First-principles data

## yttrium nickel borocarbide (space group I4/mmm, #139)
BLYP results
net moment: 0.00 μB/atom

## EuO (space group Fm-3m)
BLYP results
elastic constant C33: 172 GPa
elastic constant C44: 54.9 GPa
elastic constant C66: 54.9 GPa
measured: C44 54.2 GPa (single crystal, 78 K, ultrasonic velocities)

## B1 potassium hydride
AM05 results
energy of formation: -0.17 eV/atom
measured: formation enthalpy -57.8 kJ/mol (298 K, standard heat of formation)

## jeppeite (potassium hexatitanate) (space group C2/m, #12)
RPBE results
energy of formation: -2.77 eV/atom

## LaNiO2 (space group P4/mmm)
revPBE results
isotropic shear modulus: 57.9 GPa
isotropic Young's modulus: 152 GPa
isotropic Poisson's ratio: 0.315
elastic constant C11: 266 GPa
elastic constant C12: 122 GPa
elastic constant C13: 61.4 GPa

## yttrium hexaboride (space group Pm-3m, #221)
BEEF-vdW results
volume: 9.8 Å³/atom

## tungsten tetraboride (space group P63/mmc, #194)
optB86b-vdW results
bulk modulus: 296 GPa
measured: WB4 (hexagonal hP10, P63/mmc): bulk modulus 262.5 GPa (single crystal, 295 K, single-crystal X-ray diffraction under pressure to 54 GPa)

## NaTl-type LiIn
r²SCAN results
cohesive energy: 2.35 eV per atom

## Cs2Hg6S7 (space group P42nm)
LAK results
volume: 29.6 Å³/atom
measured: volume 27.62 Å³/atom (215 K, diffraction)

## Bi3FeMo2O12 (space group C2/c)
PBE+U results
remark: of the electrons alone, at long wavelengths
refractive index: 2.41
birefringence: 0.140

## farringtonite Mg3(PO4)2 (space group P21/c)
PBEsol results
energy of formation: -2.69 eV/atom
measured: formation enthalpy -3745.1 kJ/mol (single crystal, 298 K)

## nickel(II) tungstate (space group P2/c, #13), geometry optimized at the r²SCAN+rVV10 level
HSE06 results
remark: on the structure from r²SCAN+rVV10, of the electrons alone, at long wavelengths
refractive index: 2.24
birefringence: 0.125